{"formula": "cotunnite (PbCl2)", "sg": "Pnma, #62", "case": "geometry from r2SCAN plus rVV10 nonlocal correlation", "xc": "QSGW", "theoretical direct gap Eg^dir [eV]": 6.59, "lab value": "band gap 4.86 eV (orthorhombic, 5 K, from n=1 and n=2 excitons, assumed hydrogenic, exciton series)"}
{"formula": "Cl1 Na1 O3", "sg": "P2_13, #198", "xc": "DFT-HSE06", "theoretical direct gap Eg^dir [eV]": 7.66}
{"formula": "orthorhombic CaTa2O6", "xc": "B3LYP", "theoretical direct gap Eg^dir [eV]": 5.33}
{"formula": "Cr1 O6 Sc3", "sg": "R-3, #148", "xc": "r2SCANh", "theoretical direct gap Eg^dir [eV]": 4.46}
{"formula": "C1 Cs1 N1 S1", "sg": "Pnma, #62", "xc": "RPBE", "remark": "it relaxed far from the starting structure", "theoretical direct gap Eg^dir [eV]": 4.00}
{"formula": "rock-salt LiCl", "sg": "Fm-3m", "case": "on the r2SCAN structure", "xc": "r2SCAN0", "theoretical direct gap Eg^dir [eV]": 9.05, "lab value": "band gap 9.3 eV (NaCl structure)"}
{"formula": "Li3N", "sg": "P6/mmm", "case": "on the r2SCAN structure", "xc": "GLLB-SC", "theoretical direct gap Eg^dir [eV]": 2.80}
{"formula": "Ga1 N1", "case": "geometry: r2SCAN", "xc": "HSE06 with spin-orbit coupling", "theoretical direct gap Eg^dir [eV]": 3.19, "lab value": "band gap 3.4 eV (hexagonal)"}
{"formula": "tetragonal γ-LiAlO2", "xc": "DFT-PBE", "theoretical direct gap Eg^dir [eV]": 4.63}
{"formula": "Cu2 O5 S2 Sc2 Sr3", "sg": "I4/mmm, #139", "xc": "optB86b-vdW", "theoretical direct gap Eg^dir [eV]": 1.87, "lab value": "band gap 3.11 eV (powder, diffuse reflectance)"}
{"formula": "Br9 Cs3 Sb2", "sg": "P-3m1, #164", "xc": "vdW-DF2", "theoretical direct gap Eg^dir [eV]": 1.94, "lab value": "band gap 2.36 eV (trigonal)"}
{"formula": "Cd2 Sb2 Sr1", "sg": "P-3m1, #164", "case": "geometry from r2SCAN plus rVV10 nonlocal correlation", "xc": "G₀W₀@r2SCAN, plus r2SCAN's shift by spin-orbit coupling", "theoretical direct gap Eg^dir [eV]": 0.55}